Ba<sub>2</sub>IrO<sub>4</sub> in #139, (100) biaxial strain, ε = +1.6%
functional: PET-MAD-S 1.6 (machine-learned potential)
E<sub>strain</sub>: 3.495 meV/atom
mean in-plane stress σ<sub>∥</sub> (positive = tensile): 2.264 GPa

S<sub>2</sub>Se<sub>4</sub>Ti<sub>2</sub>W in #156
functional: r2SCAN+D3(BJ)
theoretical density: 5.763 g cm⁻³
average nearest-neighbor distance: 2.505 Å
lattice parameter a: 3.354 Å
Ti-site bond length averaged over the 6 nearest neighbours: 2.533 Å

BeHgSiSe4 in I-4
functional: revM11
calculated band gap: 6.5 eV

Cl<sub>6</sub>GeK<sub>2</sub> in #87
functional: r²SCAN
incompressibility: 17 GPa

Ga<sub>2</sub>InPt<sub>2</sub>Sc in #164, at a pressure of 2.5 GPa
functional: r²SCAN
calculated band gap: 0.0 eV

Co<sub>4</sub>PSi<sub>3</sub>Y<sub>2</sub> in #99
functional: r²SCAN
atomic volume: 14 Å^3/atom

CrMn<sub>2</sub> in #227
functional: MS2
formation energy: 0.3 eV atom⁻¹

Ag<sub>5</sub>Ti<sub>2</sub> in #139
functional: MACE-MPA-0 (machine-learned potential)
formation energy: 0.0 eV atom⁻¹

FeO<sub>6</sub>RuSb<sub>2</sub> in #8
functional: r²SCAN
electronic density of states near the Fermi level (within about 0.2 eV): 0.245 states/eV per atom
DOS spin polarization near E<sub>F</sub>: -99.79 %
largest atomic spin magnetic moment: 4.054 μ_B

CrCs<sub>2</sub>I<sub>6</sub>Na in #164
functional: PBEsol
net magnetic moment μ: 0.3 Bohr magnetons per atom

CuF<sub>6</sub>Ge in #143
functional: PBEsol
formation energy: -2.0 eV atom⁻¹

Ti3Ni5 in Cmmm
functional: r²SCAN
electronic density of states near the Fermi level (within about 0.2 eV): 0.912 states/eV per atom

Ge<sub>2</sub>Pt<sub>2</sub>Ru<sub>5</sub>Si<sub>2</sub> in #156, at a pressure of 10 GPa
functional: PBEsol
atomic volume: 14 Å^3/atom

Ti4SeTe7 in P3m1
functional: rSCAN
remark: doubtful: it includes the strain energy of another functional's geometry
formation energy: -0.8 eV atom⁻¹

RhTi in #123, under biaxial strain of +2% in the (001) plane, other dimensions fixed
functional: r2SCAN-L
electronic density of states near the Fermi level (within about 0.2 eV): 1.361 states/eV per atom
average Fermi velocity: 3.267 10⁵ m/s
E<sub>strain</sub>: 13.92 meV/atom
mean in-plane stress σ<sub>∥</sub> (positive = tensile): 7.399 GPa

Ir<sub>4</sub>Mg<sub>2</sub>Si<sub>4</sub>Sr in #121
functional: r²SCAN
lattice parameter a: 6.992 Å
lattice parameter c: 8.059 Å
theoretical density: 8.575 g cm⁻³
average nearest-neighbor distance: 2.463 Å
min. Mg–1NN distance: 2.829 Å
largest Mg–ligand distance in the first coordination shell: 2.935 Å

LaBi2O4I in P4/mmm
functional: GW (G0W0@r2SCAN)
calculated E<sub>g</sub>^dir: 2.872 eV

CdPb2Br6 in R-3m
functional: rVV10
average electron effective mass: 0.38 m_e

InTe<sub>2</sub>Ti in #123
functional: SevenNet-0 (machine-learned potential)
incompressibility: 51 GPa

BiO<sub>2</sub> in #15, under biaxial strain of +3% in the (001) plane, other dimensions fixed
functional: PBEsol
calculated band gap: 0.9 eV
measured: unstrained BiO2 (C2/c): band gap 2.0 eV (powder)

ordered Mg<sub>0.2</sub>Cd<sub>0.8</sub>S<sub>0.6</sub>Te<sub>0.4</sub> in #160
functional: PET-OMat-S (machine-learned potential)
remark: without LO-TO splitting
highest-frequency Γ mode without LO–TO splitting: 288 cm^-1

n = 2 Ruddlesden–Popper O<sub>7</sub>Sr<sub>3</sub>Ti<sub>2</sub>, (110) biaxial strain, ε = -4.5%
functional: r²SCAN
calculated E<sub>g</sub>^dir: 2.468 eV

Cu<sub>2</sub>PbS<sub>2</sub>Se in #9
functional: AM05
electronic density of states near the Fermi level (within about 0.4 eV): 0.570 states/eV per atom

Cs<sub>4</sub>CuRbSb<sub>2</sub> in #166, uniaxial strain ε = -1% along [1-100]
functional: GLLB-SC
average electron effective mass: 0.26 m_e